DFT results

MgTa2C (space group R3m, no. 160) / MACE-MPA-0 (machine-learned potential) (remark: without LO-TO splitting) / highest optical phonon frequency at Γ 506 1/cm
Rb5CuSbAs (space group R3m, no. 160) / DFT (PBEsol) (remark: without LO-TO splitting) / highest optical phonon frequency at Γ 263 1/cm
pyrite-type PtSb2 (space group Pa-3) / SevenNet-0 (machine-learned potential) (remark: without LO-TO splitting) / highest optical phonon frequency at Γ 161 1/cm; vs measured: highest zone-centre phonon 202 cm⁻¹ (single crystal, 295 K, far-infrared reflectivity)
Pt3Cd2Cu (space group P-3m1, no. 164), fixed Pt3Ag2Cu cell / HSE06 hybrid DFT (remark: without LO-TO splitting) / highest optical phonon frequency at Γ 228 1/cm
TiCu3 (space group Pmmn, no. 59), uniaxial strain ε = -1% along [010] / EAM (force field) (remark: without LO-TO splitting) / highest optical phonon frequency at Γ 284 1/cm
MgSc2CSb (space group P4/mmm) / HSE06 hybrid DFT (remark: without LO-TO splitting) / highest optical phonon frequency at Γ 595 1/cm
MgRh5 (space group R32, no. 155) / r2SCAN meta-GGA (remark: without LO-TO splitting) / highest optical phonon frequency at Γ 326 1/cm
YTeI (space group P4/nmm, no. 129) / PET-OMat-S+D3(BJ) (machine-learned potential) (remark: without LO-TO splitting) / highest optical phonon frequency at Γ 170 1/cm
Nb2ZnC (space group P6_3/mmc, no. 194) / r2SCAN meta-GGA (remark: without LO-TO splitting) / highest optical phonon frequency at Γ 648 1/cm
LaNi4Cu (space group F-43m, no. 216) / HISS (remark: without LO-TO splitting) / highest optical phonon frequency at Γ 299 1/cm
HgZn3Se3Te (space group R3m) / DFT (PBEsol) (remark: without LO-TO splitting) / highest optical phonon frequency at Γ 230 1/cm
Y3GaN (space group Pm-3m, no. 221) / SevenNet-0 (machine-learned potential) (remark: without LO-TO splitting) / highest optical phonon frequency at Γ 296 1/cm
In4AlP4As (space group Imm2, no. 44), +3% equibiaxial strain in (010), other strain components zero / HSE06 hybrid DFT (remark: without LO-TO splitting) / highest optical phonon frequency at Γ 378 1/cm
AlGa3SbAs3 (space group Pm, no. 6) / DFT (PBEsol) (remark: without LO-TO splitting) / highest optical phonon frequency at Γ 335 1/cm
Rh2ZnAl (space group P4/mmm, no. 123) / PET-MAD-S 1.6 (machine-learned potential) (remark: without LO-TO splitting) / highest optical phonon frequency at Γ 341 1/cm
Ta2Nb2AsP3 (space group Pmm2) / DFT (PBEsol) (remark: without LO-TO splitting) / highest optical phonon frequency at Γ 394 1/cm
PbGe3Si (space group Imm2, no. 44) / r2SCAN meta-GGA (remark: without LO-TO splitting) / highest optical phonon frequency at Γ 420 1/cm
SrRhCoP2 (space group I-4m2, no. 119) / HSE06 hybrid DFT (remark: without LO-TO splitting) / highest optical phonon frequency at Γ 412 1/cm
Ni2SiO4 (space group Fd-3m), -1.5% biaxial strain in the (111) plane / rigid-ion Morse (force field) (remark: without LO-TO splitting) / highest optical phonon frequency at Γ 915 1/cm; vs measured: unstrained Ni2SiO4 (spinel, Fd-3m): highest zone-centre phonon 849 cm⁻¹ (Raman)
CsRb2Br3 (space group P-3m1, no. 164) / HSE06 hybrid DFT (remark: without LO-TO splitting) / highest optical phonon frequency at Γ 103 1/cm
NiAg3 (space group P4/mmm, no. 123) / EAM (force field) (remark: without LO-TO splitting) / highest optical phonon frequency at Γ 207 1/cm
Y2Fe2CSi2 (space group C2/m) / r2SCAN meta-GGA (remark: without LO-TO splitting) / highest optical phonon frequency at Γ 860 1/cm
Al4PAsSb2 (space group R3m) / DFT (PBEsol) (remark: without LO-TO splitting) / highest optical phonon frequency at Γ 415 1/cm
HfCuSn (space group F-43m, no. 216) / optB88-vdW (remark: without LO-TO splitting) / highest optical phonon frequency at Γ 193 1/cm
Mo3TiC2Ge2 (space group P3m1, no. 156) / PET-OMat-S (machine-learned potential) (remark: without LO-TO splitting) / highest optical phonon frequency at Γ 606 1/cm
ordered HfSi0.5Ge0.5 (space group Amm2, no. 38) / DFT (PBEsol) (remark: without LO-TO splitting) / highest optical phonon frequency at Γ 354 1/cm
Ba2PdPtGe6 (space group Amm2, no. 38) / r2SCAN meta-GGA (remark: without LO-TO splitting) / highest optical phonon frequency at Γ 217 1/cm
InAl2PAs2 (space group Imm2, no. 44), at 0.5 GPa / r2SCAN meta-GGA (remark: without LO-TO splitting) / highest optical phonon frequency at Γ 434 1/cm
KNa4CuO2Se (space group P4/mmm) / r2SCAN meta-GGA (remark: without LO-TO splitting) / highest optical phonon frequency at Γ 661 1/cm
Fe6PbSi (space group P4/mmm, no. 123) / r2SCAN meta-GGA (remark: doubtful: it relaxed to a cell whose proportions differ from the given one's by over 8%; without LO-TO splitting) / highest optical phonon frequency at Γ 334 1/cm
Mg4SSe2Te (space group P-4m2, no. 115), uniaxially strained by +1.6% along [110], zero transverse strain / r2SCAN meta-GGA (remark: without LO-TO splitting) / highest optical phonon frequency at Γ 336 1/cm
CaMg2S3 (space group P-3m1, no. 164) / r2SCAN meta-GGA (remark: without LO-TO splitting) / highest optical phonon frequency at Γ 373 1/cm